{"compound": "BaHAt", "space_group": "P4/nmm", "system": "(100) slab, slab thickness = 7.1 Å", "method": "DFT-PBEsol", "surface energy [J/m2]": 0.38}
{"compound": "GaRu₂La₅", "space_group": "Fmmm", "system": "Zn on the Ga site, 1 of 4 replaced", "method": "DFT-HSE06", "remark": "doubtful: the cells may differ in a second way, such as a distortion that only some of them made, so their differences needn't come from the stated change", "density of states within about 0.4 eV of the Fermi level [states/eV per atom]": 0.711}
{"compound": "In₂ZnMg₃", "space_group": "P4/mmm", "system": "neutral vacant In site, 24-atom host supercell, chemical potentials taken from the elemental phases", "method": "MS-B86bl", "remark": "doubtful: it includes the strain energy of another functional's geometry", "formation energy [eV]": 0.95}
{"compound": "Co3RhAs4S4", "space_group": "R3", "method": "PBEsol+DMFT", "largest lasting moment of a d shell in the paramagnet [μB]": 0.000, "largest instantaneous moment of a d shell [μB]": 1.324}
{"compound": "GaVF₆", "space_group": "P1̄", "method": "DFT-HSE06", "theoretical band gap [eV]": 3.73}
{"compound": "PtIr", "system": "thin film exposing the (001) face, about 8 Å thick, with cobalt in place of the outermost iridium", "method": "DFT-r2SCAN", "density of states within about 0.2 eV of the Fermi level [states/eV per atom]": 1.252, "spin polarisation near the Fermi level [%]": -13.57, "largest spin moment on one atom [μB]": 2.221}
{"compound": "CoPdNi4", "space_group": "Cmmm", "method": "DFT-r2SCAN", "remark": "doubtful: the cell isn't fully relaxed", "magnetic moment [μB/atom]": 0.90}
{"compound": "RhIr₂", "space_group": "P3̄m1", "system": "(0001) slab, slab thickness = 19.8 Å", "method": "TM", "density of states within about 0.2 eV of the Fermi level [states/eV per atom]": 1.184}
{"compound": "TiNbRu6", "space_group": "P4/mmm", "system": "neutral Ru-on-Nb antisite, 32-atom cell", "method": "DFT-r2SCAN", "density of states within about 0.4 eV of the Fermi level [states/eV per atom]": 1.111}
{"compound": "GeSi₈C", "space_group": "Imm2", "system": "neutral native Ge interstitial, 50 atoms/cell", "method": "DFT-r2SCAN", "largest shift of a host atom [Å]": 2.308}
{"compound": "Fe₂Ge", "space_group": "I4/mmm", "system": "(001) slab, slab thickness = 11.6 Å", "method": "HISS", "density of states within about 0.2 eV of the Fermi level [states/eV per atom]": 0.250, "spin polarisation near the Fermi level [%]": -29.07, "largest spin moment on one atom [μB]": 3.076}
{"compound": "NbWMoSe6", "space_group": "Cm", "system": "Bi substituting for Se (site 3 of 6), 1 in 18", "method": "r²SCAN+SOC", "remark": "doubtful: it includes the strain energy of another functional's geometry", "substitution energy [eV]": 2.15}
{"compound": "Ca2Al2O5", "space_group": "Ima2", "system": "Co substituting for Al (4-fold site), 1 in 8", "method": "DFT-r2SCAN", "net spin moment of the cell [μB]": 4, "largest spin moment on one atom [μB]": 2.806}
{"compound": "Rh₂MgSi", "space_group": "Fm3̄m", "system": "neutral vacant Mg site, 32 atoms/cell", "method": "DFT-r2SCAN", "mean outward shift of the defect site's first shell of neighbours [Å]": -0.051, "largest shift of a host atom [Å]": 0.053}
{"compound": "RbNbCl6", "space_group": "R-3", "method": "DFT-PBEsol", "remark": "without LO-TO splitting", "highest zone-center phonon [cm-1]": 362}
{"compound": "InY₅Te₄", "space_group": "I4/m", "system": "(100) slab, slab thickness = 9.6 Å", "method": "DFT-PBEsol", "theoretical band gap [eV]": 0.00}
{"compound": "Ga₃InSe₄Te₄", "space_group": "P1", "method": "DFT-r2SCAN", "hole mass (harmonic mean over directions) [m_e]": 0.392}
{"compound": "Na2PbGeSe4", "space_group": "Cm", "system": "neutral Na vacancy, 32-atom cell", "method": "DFT-r2SCAN", "theoretical widest gap near the Fermi level [eV]": 1.878, "theoretical gap between filled and empty levels [eV]": 0.000}
{"compound": "Zn₃CdSe₂Te₂", "space_group": "R3m", "system": "(112̄0) slab, slab thickness = 10.5 Å", "method": "DFT-HSE06", "ionization potential [eV]": 5.93}
{"compound": "MnRbCs₂O₄", "space_group": "Imm2", "system": "(100) slab, slab thickness = 15.7 Å", "method": "DFT-r2SCAN", "largest spin moment on one atom [μB]": 1.555}
{"compound": "Pd₃Te", "system": "thin film exposing the (110) face, about 14 Å thick, with zirconium in place of the outermost palladium", "method": "DFT-r2SCAN", "remark": "doubtful: the cells may differ in a second way, such as a distortion that only some of them made, so their differences needn't come from the stated change", "work function [eV]": 4.64}
{"compound": "Pd₃IrGe₂Si₂", "space_group": "Pm", "method": "revTPSS", "density of states within about 0.4 eV of the Fermi level [states/eV per atom]": 0.262}
{"compound": "stishovite (silicon dioxide)", "space_group": "P4₂/mnm", "system": "Cr on the Si site, 1 of 16 replaced", "method": "DFT-PBEsol", "net spin moment of the cell [μB]": 2, "largest spin moment on one atom [μB]": 1.705}
{"compound": "Mo5Cr4", "space_group": "I4/mmm", "method": "OFR2", "density of states within about 0.4 eV of the Fermi level [states/eV per atom]": 0.761}
{"compound": "BiSnCa₂O₆", "space_group": "R3", "method": "DFT-r2SCAN", "lattice constant a [Å]": 5.729, "lattice constant c [Å]": 14.64}
{"compound": "PtCuSb", "space_group": "F4̄3m", "system": "(110) slab, slab thickness = 8.6 Å", "method": "r²SCAN+SOC", "density of states within about 0.2 eV of the Fermi level [states/eV per atom]": 0.510}
{"compound": "AlGa₂N₃", "space_group": "P4̄m2", "method": "HISS", "theoretical widest gap near the Fermi level [eV]": 4.753, "theoretical gap between filled and empty levels [eV]": 4.753, "experiment": "AlGa2N3 (alloy, P63mc): band gap = 4.09 eV (film, photoluminescence peak)"}
{"compound": "Ca3Al4Sn2", "space_group": "P31m", "system": "Ga substituting for Sn, 1 in 6", "method": "DFT-PBEsol", "density of states within about 0.4 eV of the Fermi level [states/eV per atom]": 0.340}
{"compound": "CuBaSbSe₃", "space_group": "P2₁/m", "method": "DFT-PBEsol", "bulk modulus [GPa]": 44}
{"compound": "LaSnSe", "space_group": "I4/mmm", "system": "neutral Se vacancy, 30-atom cell", "method": "DFT-PBEsol", "density of states within about 0.4 eV of the Fermi level [states/eV per atom]": 0.521}
{"compound": "AlGa5P2As4", "space_group": "C2/m", "method": "DFT-HSE06", "theoretical band gap [eV]": 0.00}
{"compound": "PtCo₂Ti", "space_group": "P4/mmm", "system": "neutral vacant Pt site, 32 atoms/cell", "method": "DFT-r2SCAN", "density of states within about 0.4 eV of the Fermi level [states/eV per atom]": 0.560, "spin polarisation near the Fermi level [%]": -78.35, "net spin moment of the cell [μB]": 14.24, "largest spin moment on one atom [μB]": 1.397}